1. Ti4GeN2 (space group Cmcm, #63), uniaxial strain ε = +1.5% along [100]: PET-OMat-S (machine-learned potential) energy difference ΔE with respect to the unstrained lattice 1.185 meV/atom, uniaxial tensile stress (negative in compression) 2.369 GPa
2. PbHfSe3 (space group Amm2, #38): r²SCAN calculated smallest valence-to-conduction band gap at the same k-point 1.443 eV
3. WV3O8 (space group Cmmm, #65), biaxially strained by -1% in the (001) plane: r²SCAN electronic density of states near the Fermi level (within about 0.4 eV) 0.355 states/eV per atom, DOS spin polarization near E_F 98.68 %, highest spin moment of any atom 1.695 μB, energy difference ΔE with respect to the unstrained lattice 3.093 meV/atom, mean in-plane stress σ_∥ (positive = tensile) -4.372 GPa
4. BaCuTiH6 (space group F-43m, #216): PET-OMat-S (machine-learned potential) E_f -0.04 eV atom⁻¹
5. Ge2CdBi2 (space group I4/mmm, #139): r²SCAN E_f 0.30 eV atom⁻¹
6. Ga3Al5PAs7 (space group Pm), -0.8% uniaxial strain along [001]: GGA-PBEsol calculated bandgap energy 1.00 eV
7. CaMg5Se6 (space group C2/m, #12): PET-MAD-S 1.6 (machine-learned potential) bulk elastic modulus 63 GPa
8. TiNb3P4 (space group Pmm2): PET-OMat-S (machine-learned potential) E_f -0.81 eV atom⁻¹
9. C49 ZrSi2: OFR2 mean atomic volume 16.6 Å^3/atom; vs expt.: volume = 16.79 Å³/atom (diffraction)
10. In3Al2Sb2As3 (space group Imm2, #44): PET-MAD-S 1.6+D3(BJ) (machine-learned potential) (remark: without LO-TO splitting) top zone-centre optical mode 350 cm-1
11. Mn2HfTeO8 (space group Cmmm, #65): GGA-PBEsol net spin moment 0.50 μB per atom
12. A15 Nb3Sn, -3% (110) biaxial strain, out-of-plane dimension fixed: HSE calculated bandgap energy 0.00 eV; vs expt.: unstrained Nb3Sn (A15, Pm-3n): band gap = 0 eV (a metal, no gap)
13. Ir2B3 (space group P63/mmc, #194): HSE electronic density of states near the Fermi level (within about 0.2 eV) 0.182 states/eV per atom
14. SrCaMoO5 (space group P1, #1): r²SCAN mean atomic volume 16.2 Å^3/atom
15. TaNi7 (space group Fm-3m, #225): GGA-PBEsol (remark: without LO-TO splitting) top zone-centre optical mode 285 cm-1
16. LiK2F6 (space group P-62m, #189): TPSS (remark: doubtful: it includes the strain energy of another functional's geometry) E_f -1.56 eV atom⁻¹
17. MgSc2Fe (space group P4/mmm, #123), biaxially strained by -1% in the (001) plane: revTPSS electronic density of states near the Fermi level (within about 0.2 eV) 0.402 states/eV per atom, energy difference ΔE with respect to the unstrained lattice 2.326 meV/atom, mean in-plane stress σ_∥ (positive = tensile) -1.639 GPa
18. LiCN (space group Pnma, #62), [001]–[010] shear strain: +2.4%: TM (remark: doubtful) harmonic mean of the directional hole effective masses 5.184 m_e
19. La2Hf2O7 (space group P21, #4), cell parameters taken from La2Ti2O7: HSE calculated smallest valence-to-conduction band gap at the same k-point 5.626 eV, harmonic mean of the directional hole effective masses 2.405 m_e
20. LaPdPb (space group P-6m2, #187): TPSS (remark: doubtful) electronic density of states near the Fermi level (within about 0.2 eV) 0.477 states/eV per atom, mean Fermi speed 4.575 10⁵ m/s
21. MnO4 (space group P2/m, #10), ferromagnetic (100) sheets with alternating magnetization: HSE06+D3(BJ) highest spin moment of any atom 2.727 μB
22. Ba4PTe2Br (space group I4/mmm): WC E_f -1.67 eV atom⁻¹
23. C10H4Cl2N2S (space group P-1, #2), at a pressure of 3 GPa: GW (G0W0 from r2SCAN) calculated bandgap energy 2.88 eV
24. AuCrTe2 (space group Cm, #8), cell parameters taken from AgCrTe2: GGA-PBEsol electronic density of states near the Fermi level (within about 0.4 eV) 0.362 states/eV per atom, highest spin moment of any atom 2.740 μB
25. Ti2Co3Ni2Al3 (space group P4mm, #99), uniaxial strain ε = +1.5% along [100]: PBEsol+DMFT long-time d-shell moment in the paramagnet (maximum over sites) 0.361 μB, largest equal-time local magnetic moment of any d shell 1.628 μB, quasiparticle mass enhancement factor m*/m_b 1.403
26. β-KrF2 (space group P42/mnm), at 4 GPa: r2SCAN+D3(BJ) mean atomic volume 16.9 Å^3/atom
27. CuSi (space group F-43m, #216): HSE (remark: doubtful: it includes the strain energy of another functional's geometry) energy per atom referenced to the Immm structure 731.0 meV/atom
28. Mg2Rh3Pt (space group R-3m, #166), at a pressure of 2.5 GPa: r²SCAN a 5.103 Å, c-axis lattice parameter 12.70 Å, D_calc 9.612 g/cm³, avg. NN distance r_NN 2.702 Å, average Mg-site bond length (16 nearest neighbors) 3.041 Å
29. In5GaTe8 (space group I-4), -3% uniaxial strain along [001]: r²SCAN electronic density of states near the Fermi level (within about 0.4 eV) 0.287 states/eV per atom, energy difference ΔE with respect to the unstrained lattice 2.991 meV/atom, uniaxial tensile stress (negative in compression) -1.006 GPa
30. CdMn2SSe2 (space group Imm2, #44): HSE (remark: not the ground state) highest spin moment of any atom 4.521 μB
31. Ta4VMn5 (space group P4/mmm): GGA-PBEsol single-crystal elastic constant C33 497.3 GPa, single-crystal elastic constant C44 80.53 GPa, Poisson's ratio (Hill) 0.309, longitudinal wave speed c_L in a polycrystal 5.606 km s⁻¹, speed of sound (shear waves, polycrystal) 2.949 km s⁻¹, θ_D from elastic constants 413.4 K
32. Pb6IrO (space group P-31m, #162): r2SCAN+rVV10 electronic density of states near the Fermi level (within about 0.2 eV) 0.570 states/eV per atom